DFT results

According to DFT-LDA, FeIr2Ni (space group P4/mmm, No. 123) (remark: not the ground state) has a net magnetic moment μ of 0.83 μ_B/atom.

At the r2SCAN meta-GGA level, GaAlSe3 (space group R-3) (remark: doubtful: it includes the strain energy of another functional's geometry) shows an E_form of -0.70 eV/atom.

According to DFT (PBE), Pd (space group Fm-3m) has a mean atomic volume of 15.3 A^3/atom. When Pd (Fm-3m) is measured, the volume is 14.71 Å³/atom (diffraction).

At the DFT (PBEsol) level, NdBC (space group I4mm, No. 107) shows a mass density of 6.004 g/cm^3, a nearest-neighbor distance averaged over all atoms of 1.761 angstrom, an a of 3.778 angstrom, a c-axis lattice parameter of 6.475 angstrom and an average Nd-site bond length (10 nearest neighbors) of 2.717 angstrom.

According to DFT (PBE), B1 cadmium(II) sulfide has an E_form of -0.51 eV/atom. Experiment gives CdS (ZnS type) a formation enthalpy of -162 kJ/mol.

At the MACE-MPA-0 (machine-learned potential) level, CaZn5O6 (space group P3m1) (remark: doubtful: the cell is unstable against strain in DFT) shows a K0 of 112 GPa.

At the r²SCAN+rVV10 level, SnVMoSe6 (space group P3m1, No. 156) (remark: doubtful) shows an average DOS within approximately ±0.2 eV of the Fermi level of 0.354 states/eV per atom and a DOS spin polarization near EF of 53.29 %.

According to DFT (PBEsol), face-centered cubic copper has a mean atomic volume of 11.4 A^3/atom. Measurements on it find a volume of 11.81 Å³/atom (diffraction).

According to PET-OMAD-S (machine-learned potential), Sr6GaP5 (space group P6_3/mcm, No. 193) has a GH of 22.74 GPa, a polycrystalline Young's modulus (Hill) of 56.41 GPa, a C11 of 66.80 GPa, a C12 of 17.43 GPa, a C13 of 21.55 GPa and a C33 of 72.05 GPa.

At the DFT (PBEsol) level, half-Heusler ScPdSb (space group F-43m) shows an a of 6.292 angstrom, a mass density of 7.283 g/cm^3, a nearest-neighbor distance averaged over all atoms of 2.725 angstrom, a shortest center-to-vertex distance in the Sc coordination polyhedron of 2.725 angstrom and a distance from Sc to its farthest first-shell neighbor of 2.725 angstrom.

According to DFT (PBE), Hf2Ti3N5 (space group I4/mmm, No. 139) (+2.4% uniaxial strain along [001]) has an average DOS within approximately ±0.2 eV of the Fermi level of 0.400 states/eV per atom, a strain-induced change in total energy of 8.284 meV/atom and a uniaxial stress σ (positive in tension) of 9.813 GPa.

According to DFT (PBE), Ta5N6 (space group P6_3/mcm, No. 193) (+1% uniaxial strain along [11-20], other dimensions held) (remark: doubtful) has an average DOS within approximately ±0.4 eV of the Fermi level of 0.282 states/eV per atom.

According to DFT (PBEsol), Al6P5As (space group Pm) has an effective mass of electrons of 0.31 m_e.

At the r2SCAN meta-GGA level, Hf2ZrSe4Te2 (space group P3m1, No. 156) (+2% biaxial strain in the (0001) plane, other dimensions held) shows an average DOS within approximately ±0.2 eV of the Fermi level of 0.188 states/eV per atom.

At the DFT-LDA level, ScBN2 (space group P4/mmm) shows a mean atomic volume of 8.9 A^3/atom.

According to DFT (PBEsol), L12 PtAu3 (+1% uniaxial strain along [111]) has a mean atomic volume of 16.7 A^3/atom.

According to PET-OMAD-S (machine-learned potential), LiPdO6Cl (space group P312, No. 149) has a mean atomic volume of 10.5 A^3/atom.

According to MACE-MPA-0 (machine-learned potential), Li4CS6O (space group P31m, No. 157) has a C44 of 17.73 GPa, a νH of 0.276, a longitudinal wave speed cL in a polycrystal of 5.766 km s⁻¹, a polycrystalline transverse sound velocity of 3.210 km s⁻¹ and a θD from elastic constants of 415.9 K.

According to GW (G0W0@PBE), sodium selenide (space group P6_3/mmc, No. 194) has a computed E_gap of 2.27 eV.

At the DFT (PBEsol) level, L12 Pt3Fe (space group Pm-3m, No. 221) (remark: not the ground state) shows a θD from elastic constants of 305.0 K.

At the AM05 level, Mg10GeBi (space group C2, No. 5) (+2.4% biaxial strain in the (001) plane) (remark: doubtful) shows a strain-induced change in total energy of 4.822 meV/atom.

According to DFT (PBE), HfTiSi4 (space group Amm2) (-1.2% biaxial strain in the (010) plane) has an average DOS within approximately ±0.2 eV of the Fermi level of 0.245 states/eV per atom, a strain-induced change in total energy of 3.605 meV/atom and an average in-plane stress (σxx + σyy)/2 (tensile > 0) of -3.045 GPa.

At the TPSS level, B2NAs (space group R3m, No. 160) (remark: doubtful: it includes the strain energy of another functional's geometry) shows an E_form of 0.17 eV/atom.

According to DFT (PBEsol), BaCdAsF (space group P4/nmm, No. 129) (+3% uniaxial strain along [001], other dimensions held) has a direction-averaged hole mass mh (harmonic mean) of 0.341 m_e, a strain-induced change in total energy of 3.354 meV/atom and a uniaxial stress σ (positive in tension) of 1.758 GPa.

According to DFT (PBEsol), Co3Al (space group P-6m2, No. 187) has a computed E_gap of 0.00 eV.

According to SevenNet-0 (machine-learned potential), Pb2SeTe (space group P3m1) has a mean atomic volume of 41.2 A^3/atom.

At the PBE+U level, TlVOF4 (space group P2_1/c, No. 14) shows a maximum site-projected spin moment of 0.000 Bohr magnetons.

According to LAK, lithium thioantimonate (space group I-43m, No. 217) has a mean atomic volume of 20.9 A^3/atom.

At the DFT-LDA level, VTaCSi (space group R3m, No. 160) (+1% uniaxial strain along [0001]) shows a mean atomic volume of 12.5 A^3/atom.

According to HSE06 hybrid DFT, Li2Mn3GaO8 (space group R-3m, No. 166) has a net magnetic moment μ of 0.57 μ_B/atom.

According to DFT (PBE), EuPdPtAs2 (space group P4/nmm, No. 129) (-3% biaxial strain in the (001) plane) (remark: doubtful: the k-mesh, or the interpolation on it, may be too coarse) has an average DOS within approximately ±0.2 eV of the Fermi level of 0.938 states/eV per atom and a DOS spin polarization near EF of 59.69 %.

According to PBE+U, Sr5Fe2CrO10 (space group Fmm2) has a mean atomic volume of 15.0 A^3/atom.